Calculated properties

Ti9N [P-3m1] by r²SCAN => bulk modulus 129 GPa
W5Si [No. 123] by r²SCAN => bulk modulus 299 GPa
NiScGa2S5 [No. 156] by r2SCAN+rVV10 => bulk modulus 47 GPa
Ag2BiIO6 [No. 148] by r2SCAN+rVV10 => bulk modulus 135 GPa
MgFe2Ni3Sb3 [P63mc] by r²SCAN => bulk modulus 86 GPa
BaLa2MoO6 [No. 4] by r²SCAN => bulk modulus 138 GPa
Rb2PbAc6SnTe6 [No. 225] by r2SCAN+rVV10 => bulk modulus 44 GPa
C40 CrSi2 [No. 180] by r²SCAN => bulk modulus 216 GPa; vs experimental value: bulk modulus = 172 GPa (single crystal)
MgCrSb [P4/nmm] by r2SCAN+rVV10 => bulk modulus 63 GPa
Mg4Si2O7(NH2)(OH) [No. 8] by r2SCAN+rVV10 => bulk modulus 69 GPa
Cs2Cu3TiF12 [R-3m] by r2SCAN+U => bulk modulus 40 GPa
Gd2CuO4 [No. 139] by r2SCAN+U => bulk modulus 157 GPa
Ag2CdSiSeS3 [No. 8] by r²SCAN => bulk modulus 59 GPa
Sr3N2 [R-3c] by r²SCAN => bulk modulus 58 GPa
ScNiAs [No. 189] by r2SCAN+rVV10 => bulk modulus 139 GPa
BC2N [No. 160] by r²SCAN => bulk modulus 408 GPa; vs experimental value: BC2N (cubic): bulk modulus = 282 GPa
Rb2SrTc2O5F2 [No. 139] by r²SCAN => bulk modulus 87 GPa
ZrSi3 [No. 63] by r²SCAN => bulk modulus 125 GPa
Zr3O [No. 194] by r²SCAN => bulk modulus 128 GPa
Ba8In6O17 [C2/m] by r²SCAN => bulk modulus 87 GPa
Li3Pm2TlSn [No. 160] by r²SCAN => bulk modulus 47 GPa
CsAgCuF5 [No. 15] by r2SCAN+U+rVV10 => bulk modulus 45 GPa
Hf2TaWTc3Zn [No. 99] by r²SCAN => bulk modulus 209 GPa
La2NiO4 [No. 138] by r2SCAN+U => bulk modulus 137 GPa